DFT results

HSEsol run on AlGa3N4 (010) surface (Cm, monoclinic), 7.9 Å slab finished: calculated smallest direct gap = 3.213 eV [measured: AlGa3N4 (alloy, P63mc): band gap 3.95 eV (film, 106 nm, 300 K, spectroscopic ellipsometry)]
HSE06@PBE run on ZrHfO4 (I-4m2, tetragonal) finished: calculated smallest direct gap = 6.239 eV
HSE06@PBE run on CuPt-ordered GaAlAs2 (11-20) surface (R3m, rhombohedral), 6.0 Å slab finished: calculated smallest direct gap = 1.009 eV
hybrid DFT (HSE06) run on titanium dioxide, (001)-oriented film, approx. thickness 9 Å, S instead of the outermost O finished: calculated smallest direct gap = 3.349 eV